Computed values

| formula | symmetry | case | theory | result | expt. |
|---|---|---|---|---|---|
| InSb | Cmcm | - | PET-MAD-S 1.6 (machine-learned potential) | energy relative to the C2/m structure -172.3 meV/atom | - |
| Pt6Ba2Si | C2/m | - | r2SCAN | calculated band gap 0.00 eV | - |
| V4ZrSe10 | P-3m1 | - | HSE06 | density of states within about 0.4 eV of the Fermi level 0.283 states/eV per atom; spin polarisation near the Fermi level 80.29 %; largest spin moment on one atom 1.340 μB | - |
| AlV2 | I4/mcm | - | r2SCAN | density of states within about 0.2 eV of the Fermi level 0.594 states/eV per atom; spin polarisation near the Fermi level 4.65 %; largest spin moment on one atom 0.463 μB | - |
| Pu3Sn | P4mm | +1.5% biaxial strain in the (100) plane | r2SCAN | net moment 0.00 μB per atom | - |
| NiFe | Pm-3m | - | WC | density of states within about 0.2 eV of the Fermi level 1.615 states/eV per atom; mean Fermi velocity 2.621 10⁵ m/s; spin polarisation near the Fermi level -78.99 %; largest spin moment on one atom 2.781 μB | NiFe (alloy, Fm-3m): ordered moment 2.6 μB (for Fe, neutron diffuse scattering) |
| CuNi4Ti | F-43m | at 10 GPa | CHGNet 0.3.0 (machine-learned potential) | volume 11.4 Å³ per atom | - |
| CuZnAs | P63mc | - | PBEsol | energy of formation -0.02 eV per atom | - |
| Pd2ScSb | Fm-3m | - | PBEsol+SOC | density of states within about 0.4 eV of the Fermi level 0.358 states/eV per atom | - |
| Mg2Sn2SiO8 | C2/m | - | r2SCAN | calculated smallest direct gap 3.347 eV | - |
| NbTaLa2O8 | P2 | - | PBEsol | hole mass (harmonic mean over directions) 1.870 m_e | - |
| PtAgB | P-3m1 | -2% uniaxial strain along [11-20] | HSE12s | calculated band gap 0.00 eV | - |
| Pb5C2Ge3 | R3m | - | PBEsol | density of states within about 0.2 eV of the Fermi level 0.239 states/eV per atom | - |
| Ge2HgS2Te | P-3m1 | - | r2SCAN | density 6.666 g/cm³; mean distance to the nearest neighbour 2.764 Å; lattice constant a 4.006 Å; lattice constant c 9.634 Å; mean distance from the Hg site to its 6 nearest neighbours 2.811 Å | - |
| SnZnMgO4 | Cm | - | MACE-MPA-0+D3(BJ) (machine-learned potential) | bulk modulus 139 GPa | - |
| β-WSi2 | - | +2% uniaxial strain along [0001], other dimensions held | PBEsol | onset of strong absorption (10 per μm) 1.178 eV; reflectance at 589 nm 54.41 %; refractive index at 589 nm 4.988; extinction coefficient at 589 nm 2.812; refractive index at 193 nm 2.195; extinction coefficient at 193 nm 3.677 | unstrained WSi2 (C11b, I4/mmm): refractive index 3.369 (single crystal, at 400 nm, along c, reflectivity and ellipsometry) |
| CuLaN3 | R-3m | - | LDA | density of states within about 0.4 eV of the Fermi level 0.704 states/eV per atom | - |
| PtSSe | P63mc | - | SCAN+rVV10 | hole mass (harmonic mean over directions) 1.153 m_e | - |
| AlW2ZrC4 | C2/m | - | BLYP | density of states within about 0.2 eV of the Fermi level 0.326 states/eV per atom | - |
| TaCr3Cu2S8 | R-3m | spins up-up-down | TM | density of states within about 0.4 eV of the Fermi level 0.184 states/eV per atom; spin polarisation near the Fermi level 13.68 %; largest spin moment on one atom 2.706 μB; energy relative to the parallel start -5.050 meV per Cr atom | - |
| V2FeC2 | Cmc21 | - | PBEsol | net moment 0.21 μB per atom | - |
| NbWSi4C6 | P3m1 | - | r2SCAN | calculated band gap 0.00 eV | - |
| SeO3 | P-421c | at 2 GPa | evGW0@r²SCAN | calculated band gap 5.68 eV | - |
| Hf2TiVO8 | Pmm2 | at 1.5 GPa | PBEsol | density of states within about 0.4 eV of the Fermi level 0.245 states/eV per atom; spin polarisation near the Fermi level 82.15 %; largest spin moment on one atom 0.901 μB | - |